Calculated properties

| crystal | space group | method | volume per atom [Å³/atom] | experimental value |
|---|---|---|---|---|
| Hf4MoN4 | I4/m | r²SCAN | 12 | - |
| AlGa2InO6 | Pna21 | HSEsol | 10 | - |
| CrOS2Sc | Pnma | r²SCAN | 16 | - |
| α-BaHfO8P2 | - | r²SCAN | 15 | - |
| enargite-type Cu3PS4 | - | r²SCAN | 17 | volume 17.52 Å³/atom (diffraction) |
| Pd3Bi2Se2 | C2/m | r2SCAN+rVV10 | 22 | - |
| BeP2 | C2/c | r2SCAN+rVV10 | 16 | - |
| Nb6PtGe | Pm-3 | r2SCAN+rVV10 | 17 | - |
| Ru2Si2Th | I4/mmm | rev-vdW-DF2 | 17 | - |
| B3Ca4O10Y | Cm | r²SCAN | 12 | - |
| Bi24Nb2O41 | P222 | r²SCAN | 16 | - |
| Ba2O5Sc2 | Pbam | HSE | 16 | - |
| BiIn4Se3 | I4/mmm | r2SCAN+rVV10 | 26 | - |
| C5Ti2V3 | C2/m | r²SCAN | 9 | - |
| Ra3Lu4O9 | R-3 | r²SCAN | 17 | - |
| Zn2Ti3O8 | P63mc | r2SCAN+U | 11 | - |